[PBE] Si3Ge3N8 (space group R-3m, no. 166): mean high-frequency relative permittivity = 6.103
[PET-OMat-S (machine-learned potential)] L12 cerium trialuminide: volume = 20.5 Å³/atom
[PBEsol] VTaC2 (space group R-3m, no. 166), (11-20) surface plane, t_film = 7.7 Å: vacuum work function = 4.15 eV
[PBE+D3(BJ)] ZrPtS2Se2 (space group Pm): average electron effective mass = 0.51 m_0
[BLYP] B20 manganese monosilicide, (001) surface plane, t_film = 6.7 Å: vacuum work function = 3.75 eV
[PBEsol] Na2ZnGeO4 (space group C2/m, no. 12), In at the Zn position (In(Zn)), 1/4 substitution (remark: doubtful: it includes the strain energy of another functional's geometry): substitution energy = 1.28 eV
[revPBE+D3(BJ)] hexagonal rubidium antimonide, (0001) surface plane, t_film = 11.1 Å: ionization energy = 1.96 eV [measured: Rb3Sb (P63/mmc): ionisation energy = 2.2 eV (film, effective photoemission threshold of photocathode)]
[optB88-vdW] Ga5NP3As (space group Imm2, no. 44), (100) surface plane, t_film = 3.8 Å: conduction band minimum below the vacuum level = 4.63 eV
[PBEsol] MnSb (manganese antimonide) (space group P6_3/mmc, no. 194): volume = 18.8 Å³/atom [measured: volume = 21.57 Å³/atom (diffraction)]
[LDA] rocksalt lanthanum antimonide (space group Fm-3m, no. 225), neutral La vacancy defect (Vac(La)), 32 atoms/cell: electronic density of states near the Fermi level (within about 0.4 eV) = 0.357 states/eV per atom
[r2SCAN+D3(BJ)] TaWSSe3 (space group P3m1, no. 156), neutral Se-on-S antisite (Se(S)), 24 atoms/cell: mean radial shift ⟨Δr⟩ of the defect's first neighbours (negative if inward) = 0.030 Å, maximum host-atom displacement Δr_max = 0.030 Å
[PBEsol] NiB (space group Cmcm), (001) surface, 8.9 Å film: mean nearest-neighbor separation = 1.927 Å, slab thickness between the outermost nuclei = 7.332 Å, minimum interatomic distance = 1.787 Å
[PBE] NiCu3 (space group Pmmm), (110) surface, 6.2 Å film (remark: doubtful): electronic density of states near the Fermi level (within about 0.2 eV) = 0.502 states/eV per atom
[PBEsol+D3(BJ)] La2OSe2 (space group P2_1/c, no. 14): theoretical Eg = 2.03 eV
[HSE06@PBE] CsNa2BO3 (space group Pmmn, no. 59), (100) surface plane, t_film = 14.7 Å: theoretical Eg = 3.69 eV
[LDA] wurtzite aluminum phosphide, (10-10) surface plane, t_film = 10.0 Å: surface energy = 0.95 J/m^2
[PET-OMat-S (machine-learned potential)] FeIn2S4 (space group I41/amd), Br substituting for S, 1 in 16: substitution energy = -0.20 eV
[r2SCAN+D3(BJ)] alpha-titanium trichloride: lattice parameter a = 5.968 Å, unit cell dimension c = 17.45 Å [measured: a = 6.12, c = 17.5 Å (α, 298 K)]
[PBE] CaCdPCl (space group Pmm2, no. 25): lattice parameter a = 4.402 Å, lattice parameter b = 5.158 Å, unit cell dimension c = 4.276 Å
[HSE06] InI (indium(I) iodide) (space group Cmcm, no. 63), (001) surface plane, t_film = 14.1 Å: ionization energy = 5.40 eV
[PBEsol] Ga5BiAl2O12 (space group R3, no. 146): volume = 10.1 Å³/atom
[r2SCAN] Ga3AlN4 (space group Cm), Zn substituting for Ga (site 1 of 6), 16.7% Zn: lattice parameter a = 21.40 Å, lattice parameter b = 3.161 Å, unit cell dimension c = 5.493 Å, mean dopant–neighbour distance over the 4 closest atoms = 1.990 Å, volume change per atom = 0.470 %
[HSE06@PBE] wurtzite silicon carbide, (11-20) surface plane, hydrogen-terminated film, 7.7 Å thick: conduction band minimum below the vacuum level = 1.74 eV
[PBE] Pb2Ge2TeSe3 (space group Cm, no. 8): Ge–neighbour distance averaged over the 3 closest atoms = 2.751 Å, Pb–neighbour distance averaged over the 3 closest atoms = 3.050 Å